[PBEsol+D3] ordered In0.5Ga0.5Se, Hg_In in a sheet, 1 in 8 (remark: doubtful: it includes the strain energy of another functional's geometry): substitution energy = 1.33 eV
[PW91] trigonal hafnium tungsten carbide (HfWC) [P3m1]: density of states within about 0.2 eV of the Fermi level = 0.347 states/eV per atom, mean Fermi velocity = 2.234 10⁵ m/s
[r2SCAN] HfZrTiN3 [P3m1], (11-20) surface, 6.3 Å film: work function = 3.13 eV
[PBE] orthorhombic chromium tantalate (CrTaO4) [Cmmm], (0 1 0) slab, 6.6 Å film: net moment = 0.50 μB/atom
[SevenNet-l3i5 (machine-learned potential)] quartz (silica) [P3121]: energy of formation = -2.79 eV/atom; vs measured: formation enthalpy = -910.9 kJ/mol, or -3.147 eV/atom (298 K, Kubaschewski thermochemical tables)
[LDA] Zr2AlC MAX phase: density of states within about 0.4 eV of the Fermi level = 0.405 states/eV per atom
[optB88-vdW] intermetallic NiCu5, (010) slab, about 11 Å thick: density of states within about 0.2 eV of the Fermi level = 0.391 states/eV per atom
[r2SCAN] ReSTe [I-4m2], neutral antisite Re on the S sublattice, 24-atom cell: mean outward shift of the defect site's first shell of neighbours = -0.057 Å, largest shift of a host atom = 0.100 Å
[LAK] carbon (C), Si_C in a sheet, 3.12% Si (remark: doubtful): electron affinity = 4.28 eV
[r2SCAN] rhombohedral scandium gallium aluminum oxide (Sc2GaAlO6) [R3], neutral v_Sc (site 2 of 2), 40-atom cell: net spin moment of the cell = 3 μB, largest spin moment on one atom = 0.594 μB
[MS2] orthorhombic hafnium germanate (HfGeO4) [Cmmm], neutral v_Ge, 24-atom cell: net spin moment of the cell = 4 μB, largest spin moment on one atom = 0.875 μB
[PBE0] β-silicon nitride, Ga_Si, 1 in 12 (remark: doubtful): net spin moment of the cell = 0.500 μB, largest spin moment on one atom = 0.239 μB
[r2SCAN+D3(BJ)] trigonal S1 Sn1 Te1 [P3m1], Sb_Te (site 2 of 2), 1 in 8: lattice constant a = 3.890 Å, lattice constant c = 12.65 Å, mean distance from the doped site to its 3 nearest neighbours = 2.837 Å, change in volume per atom = 1.118 %
[PBE] tetragonal intermetallic IrNiCuAl3 [P4mm], (1 1 0) slab, 4.2 Å film: density of states within about 0.2 eV of the Fermi level = 0.501 states/eV per atom
[r2SCAN] ScInF6 [R-3], (10-10) surface, 8.1 Å film (remark: doubtful: the cells may differ in a second way, such as a distortion that only some of them made, so their differences needn't come from the stated change): ionization energy = 9.50 eV
[PET-OMat-S (machine-learned potential)] L1₁-ordered PtCu: energy of formation = -0.17 eV/atom